First-principles data

Task: estimate the HSE12s result for LuTi$_3$N$_4$ (P6$_3$/mmc, no. 194) (remark: without LO-TO splitting).
Answer: maximum zone-center phonon frequency (no LO-TO splitting) 636 cm-1

Q: What does PET-MAD-S 1.6 (machine-learned potential) give for CdTiGa$_2$ (P4/mmm, no. 123) (remark: without LO-TO splitting)?
A: The maximum zone-center phonon frequency (no LO-TO splitting) is 232 cm-1.

Q: What does PET-OMat-S (machine-learned potential) give for YPd2Ge2 (P4/nmm) (remark: without LO-TO splitting)?
A: The maximum zone-center phonon frequency (no LO-TO splitting) is 245 cm-1.

Task: estimate the DFT-PBEsol result for HgInAsSe (R3m, no. 160) (remark: without LO-TO splitting).
Answer: maximum zone-center phonon frequency (no LO-TO splitting) 215 cm-1

Task: estimate the DFT-HSE06 result for LiPtSn (F$\bar{4}$3m, no. 216) (remark: without LO-TO splitting).
Answer: maximum zone-center phonon frequency (no LO-TO splitting) 329 cm-1

Q: What does SevenNet-0 (machine-learned potential) give for AgAuGeO$_2$ (C2/c, no. 15) (remark: doubtful: it relaxed to a cell whose proportions differ from the given one's by over 8%; without LO-TO splitting)?
A: The maximum zone-center phonon frequency (no LO-TO splitting) is 497 cm-1.

Q: What does DFT-PBEsol give for Al$_3$P$_2$As (P3m1, no. 156) (remark: without LO-TO splitting)?
A: The maximum zone-center phonon frequency (no LO-TO splitting) is 434 cm-1.

Task: estimate the DFT-PBEsol result for Cu2CdSiS2Se2 (C2) (remark: without LO-TO splitting).
Answer: maximum zone-center phonon frequency (no LO-TO splitting) 478 cm-1

Task: estimate the PET-OMat-S (machine-learned potential) result for FeCo5Pd (R3m) (remark: without LO-TO splitting).
Answer: maximum zone-center phonon frequency (no LO-TO splitting) 264 cm-1

Q: What does PET-OMat-S (machine-learned potential) give for Ga2TeS (P4/mmm) (remark: without LO-TO splitting)?
A: The maximum zone-center phonon frequency (no LO-TO splitting) is 195 cm-1.

Task: estimate the DFT-PBEsol result for CaCd$_2$P$_2$ (P$\bar{3}$m1, no. 164) (biaxially strained by -1% in the (0001) plane) (remark: without LO-TO splitting).
Answer: maximum zone-center phonon frequency (no LO-TO splitting) 261 cm-1

Task: estimate the PET-MAD-S 1.6 (machine-learned potential) result for Mg$_2$Ge$_2$P$_3$As (C2, no. 5) (remark: without LO-TO splitting).
Answer: maximum zone-center phonon frequency (no LO-TO splitting) 373 cm-1

Task: estimate the DFT-PBEsol result for HfNb$_2$N (P4/nmm, no. 129) (remark: without LO-TO splitting).
Answer: maximum zone-center phonon frequency (no LO-TO splitting) 556 cm-1

Task: estimate the AM05 result for SrB$_6$ (Pm$\bar{3}$m, no. 221) (under uniaxial strain of -2.25% in the [110] direction) (remark: without LO-TO splitting).
Answer: maximum zone-center phonon frequency (no LO-TO splitting) 1252 cm-1

Q: What does DFT (LDA) give for CoSbS$_3$ (C2/m, no. 12) (remark: without LO-TO splitting)?
A: The maximum zone-center phonon frequency (no LO-TO splitting) is 375 cm-1.

Task: estimate the DFT-r2SCAN result for Cu$_2$SnSTe$_2$ (P3m1, no. 156) (remark: without LO-TO splitting).
Answer: maximum zone-center phonon frequency (no LO-TO splitting) 200 cm-1

Task: estimate the DFT-PBEsol result for Zr$_4$O$_2$SbS (P$\bar{6}$m2, no. 187) (remark: without LO-TO splitting).
Answer: maximum zone-center phonon frequency (no LO-TO splitting) 414 cm-1

Task: estimate the DFT-PBEsol result for Sr3Al3Ge2TaO14 (P321) (remark: without LO-TO splitting).
Answer: maximum zone-center phonon frequency (no LO-TO splitting) 847 cm-1

Task: estimate the MACE-MPA-0 (machine-learned potential) result for MgPbSnS3 (P3m1) (remark: without LO-TO splitting).
Answer: maximum zone-center phonon frequency (no LO-TO splitting) 285 cm-1

Q: What does MACE-MPA-0 (machine-learned potential) give for Hf$_2$V$_3$Os (R$\bar{3}$m, no. 166) (remark: without LO-TO splitting)?
A: The maximum zone-center phonon frequency (no LO-TO splitting) is 216 cm-1.

Q: What does MACE-MPA-0 (machine-learned potential) give for Fe$_3$RhPt$_2$ (P3m1, no. 156) (remark: without LO-TO splitting)?
A: The maximum zone-center phonon frequency (no LO-TO splitting) is 238 cm-1.

Q: What does MACE-MPA-0 (machine-learned potential) give for VNiGe (P4/nmm) (remark: without LO-TO splitting)?
A: The maximum zone-center phonon frequency (no LO-TO splitting) is 281 cm-1.

Q: What does r2SCAN+D3(BJ) give for orthorhombic SiSe$_2$ (Ibam, no. 72) (remark: without LO-TO splitting)?
A: The maximum zone-center phonon frequency (no LO-TO splitting) is 508 cm-1.
Experimentally, it has a highest zone-centre phonon of 515 cm⁻¹ (bulk chain structure of edge-sharing tetrahedra, Raman).

Q: What does PET-OMat-S (machine-learned potential) give for ZrNb$_3$Fe (R3m, no. 160) (remark: without LO-TO splitting)?
A: The maximum zone-center phonon frequency (no LO-TO splitting) is 214 cm-1.